Calculated properties

- monoclinic Al₂In₃N₄Sb in Cm, No. 8: PET-OMAD-S (machine-learned potential) volume 16 Å³ per atom
- trigonal AlHfN₃Ti₃ in P3̄m1, No. 164, +1% uniaxial strain along [0001]: LDA theoretical band gap 0.0 eV
- HfV in P-6m2: GGA-PBEsol density 10.75 g/cm³, mean distance to the nearest neighbour 2.838 Å, lattice constant a 3.023 Å, lattice constant c 4.476 Å, mean distance from the V site to its 12 nearest neighbours 2.931 Å
- trigonal MoS₄W in P3̄m1, No. 164: GGA-PBE (remark: doubtful: it includes the strain energy of another functional's geometry) energy of formation -0.9 eV per atom
- monoclinic Ca₂O₆TaV in P2₁/m, No. 11: r²SCAN largest spin moment on one atom 1.770 μB
- orthorhombic In₃PSb₂ in Imm2, No. 44: GGA-PBEsol energy of formation -0.1 eV per atom
- 2H-aluminium nitride, +2.4% uniaxial strain along [0001]: MEAM (force field) volume 11 Å³ per atom [observed: unstrained AlN (P63mc): volume 10.43 Å³/atom (diffraction)]
- HfGeO4 in Cmmm: GGA-PBEsol bulk modulus 228 GPa [observed: HfGeO4 (I41/a): bulk modulus 242 GPa (high-pressure angle-dispersive powder X-ray diffraction)]
- CuCdZnO3 in P3m1: SevenNet-l3i5 (machine-learned potential) elastic constant C44 12.19 GPa
- InSb3Te6 in Cm: r²SCAN+D3(BJ) volume 32 Å³ per atom
- monoclinic tetrachlorostannane in P2/c, No. 13: optB88-vdW theoretical smallest direct gap 2.202 eV
- NiCu2Sn in P-6m2: r²SCAN volume 16 Å³ per atom [observed: NiCu2Sn (Fm-3m): volume 13.26 Å³/atom (diffraction)]
- cubic Al₃AsN₄ in P4̄3m, No. 215: MACE-MPA-0 (machine-learned potential) energy of formation -0.7 eV per atom
- Ti6Ni16Ge7 in Fm-3m, +3.6% biaxial strain in the (110) plane, other dimensions held: r²SCAN theoretical band gap 0.0 eV
- orthorhombic O₁₂Re₃W in Pmm2, No. 25, +0.8% uniaxial strain along [100]: rVV10 longest distance from W to its first shell of neighbours 1.989 Å, mean transverse strain -0.367 %
- orthorhombic Ta₂W₃ in Fmmm, No. 69, +1% uniaxial strain along [100]: GGA-PBEsol longest distance from Ta to its first shell of neighbours 3.282 Å, mean transverse strain -0.335 %
- orthorhombic zinc metasilicate in Pnma, No. 62: MACE-MPA-0 (machine-learned potential) elastic Debye temperature 782.1 K
- trigonal Rh₃Si₂ in P3̄m1, No. 164, -1% biaxial strain in the (0001) plane: LAK density of states within about 0.2 eV of the Fermi level 0.247 states/eV per atom, energy relative to the unstrained cell 2.515 meV/atom, mean in-plane stress, positive in tension -2.657 GPa
- ScPb2TaO6 in P4/mmm: optB86b-vdW (remark: doubtful) mean electron mass 0.45 electron masses
- HfWO5 in Pm: GGA-PBE theoretical smallest direct gap 0.910 eV
- rock-salt indium monoantimonide: GGA-PBEsol (remark: doubtful) mean Fermi velocity 10.27 10⁵ m/s
- tetragonal Ba₃F₂In₂O₅ in I4/mmm, No. 139: GGA-PBEsol volume 16 Å³ per atom
- rock-salt TiN in Fm-3m: PET-MAD-S 1.6 (machine-learned potential) (remark: without LO-TO splitting) top optical phonon 535 cm⁻¹
- V4CN3 in Pm-3m: GGA-PBE bulk modulus 314 GPa